DFT results

formula & symmetry & case & functional & result & measured \\
\hline
orthorhombic CoTe2 & Pnnm & - & r2SCAN+DMFT at 600 K with a fixed double counting, paramagnetic & paramagnet's gap by DMFT 0.0 eV; largest instantaneous local moment along one axis by DMFT 1.44 μB; paramagnet's largest lasting local moment along one axis by DMFT 0.58 μB & band gap 0 eV (a metal, no gap) \\
Fe$_{4}$Sn$_{4}$Zr$_{3}$ & Pnma & u: 4.0, double counting: fixed, bands: r2scan, kelvin: 600 & r2SCAN+DMFT at 600 K with U = 4 eV and a fixed double counting, paramagnetic & paramagnet's gap by DMFT 0.0 eV; paramagnet's largest lasting local moment along one axis by DMFT 1.97 μB; largest instantaneous local moment along one axis by DMFT 2.40 μB & - \\
Fe$_{2}$Lu & P6$_{3}$/mmc & - & r2SCAN+DMFT at 600 K with a fixed double counting, paramagnetic & paramagnet's gap by DMFT 0.0 eV; largest instantaneous local moment along one axis by DMFT 2.09 μB; lasting local moment by DMFT 1.11 μB & - \\
As$_{4}$Mg$_{3}$Ni$_{7}$ & C2/m & - & PBEsol+DMFT at 600 K with a fixed double counting, paramagnetic & paramagnet's gap by DMFT 0.0 eV; mass enhancement by DMFT 1.35; electronic heat capacity coefficient γ by DMFT, per formula unit 24.9 mJ/(mol K²); largest instantaneous local moment along one axis by DMFT 0.98 μB; paramagnet's largest lasting local moment along one axis by DMFT 0.10 μB & - \\
Fe$_{6}$Ge$_{4}$Li & R$\bar{3}$m & - & PBEsol+DMFT at 600 K with a fixed double counting, paramagnetic & paramagnet's gap by DMFT 0.0 eV; mass enhancement by DMFT 3.50; electronic heat capacity coefficient γ by DMFT, per formula unit 223.1 mJ/(mol K²); largest instantaneous local moment along one axis by DMFT 2.17 μB; paramagnet's largest lasting local moment along one axis by DMFT 1.47 μB & - \\
CaBe2Ge2-type As$_{2}$BaPt$_{2}$ & - & double counting: fixed, bands: r2scan, kelvin: 600 & r2SCAN+DMFT at 600 K with a fixed double counting, paramagnetic & paramagnet's gap by DMFT 0.0 eV; mass enhancement by DMFT 1.04; electronic heat capacity coefficient γ by DMFT, per formula unit 6.8 mJ/(mol K²); paramagnet's largest lasting local moment along one axis by DMFT 0.05 μB; largest instantaneous local moment along one axis by DMFT 0.91 μB & - \\
GaSbTi$_{6}$ & Pm$\bar{3}$ & - & PBEsol+DMFT at 600 K with a fixed double counting, paramagnetic & paramagnet's gap by DMFT 0.0 eV; mass enhancement by DMFT 1.33; electronic heat capacity coefficient γ by DMFT, per formula unit 36.3 mJ/(mol K²); largest instantaneous local moment along one axis by DMFT 1.69 μB; paramagnet's largest lasting local moment along one axis by DMFT 0.31 μB & - \\
ZrTiC & R3m & double counting: fixed, bands: pbesol, kelvin: 600 & PBEsol+DMFT at 600 K with a fixed double counting, paramagnetic & paramagnet's gap by DMFT 0.0 eV; mass enhancement by DMFT 1.10; electronic heat capacity coefficient γ by DMFT, per formula unit 4.3 mJ/(mol K²); paramagnet's largest lasting local moment along one axis by DMFT 0.10 μB; largest instantaneous local moment along one axis by DMFT 1.55 μB & - \\